| compound | space group | system | functional | remark | result | measured |
|---|---|---|---|---|---|---|
| PtSn4 | Ccce | - | r²SCAN | - | magnetization M 0.0 μB/atom | - |
| β-diniobium nitride | P-31m | - | r²SCAN+rVV10 | - | transport spin polarization (negative if minority spins dominate) 0.00 %; Fermi velocity (RMS average) 4.59 10⁵ m/s; minimum directional plasma frequency 3.58 eV; resistivity–MFP product 15.1 10⁻¹⁶ Ω m²; ρλ along the best axis 11.8 10⁻¹⁶ Ω m²; highest ρλ among the transport axes 17.6 10⁻¹⁶ Ω m² | - |
| Sr2Ti3O8 | C2/m | - | r²SCAN | - | calculated minimum direct band gap 2.43 eV | - |
| trigonal Pb2La4Cl3 | P-3m1 | - | isotropic Eliashberg theory in PBEsol, with spin-orbit coupling | - | T_c obtained from the isotropic Eliashberg equations with spin–orbit coupling (SOC) 0.3 K | - |
| Ho4MgS7 | C2/m | - | the Bethe-Salpeter equation for an X-ray absorption spectrum (on r²SCAN's bands) | at one of S's 4 sites | BSE absorption cross-section at the first S K-edge peak 0.21 Mb | - |
| hexagonal ThScSn | P6_3/mmc | - | the Boltzmann equation for a metal (r²SCAN, scaled by Ziman's formula, with PBEsol's spin-orbit correction) | - | electrical resistivity due to phonon scattering at 77 K in the Ziman approximation, using r2SCAN with any correction for spin-orbit interaction 9.31 μΩ cm | - |
| LiScS2 | R-3m | - | perturbation theory (r²SCAN) | - | optical dielectric constant (AMSET input) 6.2 | - |
| La3Au3Sb4 | I-43d | temperature: 900, bands: hse06 | Boltzmann transport with scattering in proportion to the density of states (r²SCAN's bands fitted to HSE06's, with spin-orbit coupling) | - | thermoelectric power of the undoped compound at 900 K, with relaxation time inversely proportional to the density of states -428 uV/K | - |
| BaZnO2 | P3121 | (01-12) surface | r²SCAN+rVV10 | - | valence band maximum below the vacuum level 4.5 eV | - |
| orthorhombic Sc3Ge4 | Cmcm | wavelength: 633, thickness: 10 | PBEsol | - | yellowness (b*) -1; C* 1; solar absorptance α_s (flat surface) 44 %; visible light transmittance of a film 10 nm thick 22 %; spectral bandwidth of optical hyperbolicity 0.00 eV; polarization-dependent reflectance difference (633 nm) 6 points | - |
| NdNi2Si2 | I4/mmm | - | r²SCAN+rVV10 | - | bulk modulus 140 GPa | - |
| cotunnite hafnium oxide | Pnma | - | r²SCAN | - | lattice thermal conductivity along the a axis at 300 K from the Boltzmann transport equation with r2SCAN 7.97 W m⁻¹ K⁻¹; κ_lat,b (300 K, BTE, r2SCAN) 8.72 W m⁻¹ K⁻¹; lattice thermal conductivity along [001] at 300 K obtained by solving the BTE with r2SCAN force constants 6.24 W m⁻¹ K⁻¹; Λ at κ_cum/κ_L = 0.5 (r2SCAN phonon BTE, 300 K) 10.3 nm; average lattice thermal conductivity κ_L at 300 K without isotope scattering (Boltzmann transport equation, r2SCAN) 7.67 W m⁻¹ K⁻¹; proportion of heat-carrying phonon scattering due to four-phonon interactions in an r2SCAN BTE calculation at 300 K 10.0 % | HfO2 (phase not stated): thermal conductivity = 1.14 W/(m K) (298 to 698 K), thermal conductivity = 1.7 W/(m K) |
| rhombohedral La2MgGeO6 | R-3 | - | HSE06 | - | calculated bandgap 6.1 eV | - |
| orthorhombic vanadium monoxide (VO) | Pmmn | - | harmonic phonons in HSE06 (as a correction to r²SCAN's, with PBEsol+U's Born charges) | - | one-dimensional root-mean-square displacement of vanadium at 298 K (HSE06) 0.059 Å; HSE06 V-projected mean phonon frequency 260 cm⁻¹ | - |
| tetragonal Ba2Ti5O9 | P4/mmm | - | r²SCAN+rVV10 | - | bulk modulus 190 GPa | - |
| tetragonal Ra4Bi2O | I4mm | - | r²SCAN+rVV10 | - | ρ_calc 7.84 g cm⁻³; E_compound − E_competing phases -64 meV per atom; energy of cohesion 3.66 eV atom⁻¹ | - |
| Sc2Si | Pnma | - | PBEsol, at 300 K with vibrations | - | PBEsol volume at 300 K including vibrational effects 19.17 A^3/atom | - |
| Al2SbSe4 | P4/nnc | - | HSE06+D3 | - | calculated bandgap 2.7 eV | - |
| Ta2Te3 | C2/m | - | r²SCAN+D4 | - | G-modulus 24 GPa; Young's modulus 60 GPa | - |
| rhombohedral Cs5Bi2 | R-3m | - | r²SCAN | - | magnetization M 0.0 μB/atom | - |
| tetragonal Li2EuSiSe4 | I-42m | (211)-oriented surface | r²SCAN | - | surface energy σ 0.5 J m-2 | - |
| Hf2Mn3Ir | P63/mmc | - | r²SCAN | - | bulk modulus 130 GPa | - |
| monoclinic Ga3AlN4 | Cm | - | r²SCAN, of the electrons alone, at long wavelengths | - | birefringence 0.035; refraction index 2.254 | - |
| Na2Ba | P6/mmm | - | r²SCAN | - | cell volume per atom 49 A^3/atom | Na2Ba (P63/mmc): volume = 47.33 Å³/atom (diffraction) |